DFT results

Cs2ReF6 (space group #164)
functional: TASK
theoretical band-gap energy: 3.42 eV

Ca5Ga2P4 (space group #64), at 2 GPa
functional: r²SCAN
maximum first-shell bond length around phosphorus: 2.828 Å
volume strain εV: -4.910 %

W2Si (space group #162), +2% biaxial strain in the (0001) plane
functional: PBEsol
optical reflectance for 589 nm light: 50.62 %
real refractive index (589 nm): 4.575
real refractive index (193 nm): 1.353
extinction coefficient at 193 nm: 2.674

C20H17N3O3 (space group #1), at 0.5 GPa
functional: HSE06+D3(BJ)
theoretical band-gap energy: 4.07 eV

HfPd5Al4 (space group P4/mmm)
functional: PET-OMat-S (machine-learned potential)
ΔHf: -0.83 eV/atom

TiNiGe (space group #189), -0.8% biaxial strain in the (10-10) plane
functional: r²SCAN
theoretical band-gap energy: 0.00 eV

HgGeSe (space group #11)
functional: PET-OMat-S (machine-learned potential)
remark: doubtful: it relaxed to a cell whose proportions differ from the given one's by over 8%
ΔHf: -0.14 eV/atom

Y2CuGe6 (space group #38)
functional: r²SCAN
unit cell dimension a: 4.091 Å
b-axis lattice constant: 4.003 Å
c-axis length: 21.33 Å
crystallographic density Dx: 6.436 g cm⁻³
average nearest-neighbor distance ⟨dNN⟩: 2.545 Å
expt.: a = 4.107, b = 3.995, c = 20.937 Å (polycrystal, powder X-ray diffraction, on the paper's own axes)